Simulation summary

1. zinc-blende gallium antimonide (space group F-43m, No. 216), -2.4% uniaxial strain along [001], other dimensions held: PET-OMAD-S+D3(BJ) (machine-learned potential) (remark: without LO-TO splitting) highest zone-center phonon 233 cm⁻¹; vs experiment: unstrained GaSb (zinc blende, F-43m): highest zone-centre phonon = 225.6 cm⁻¹ (Raman scattering)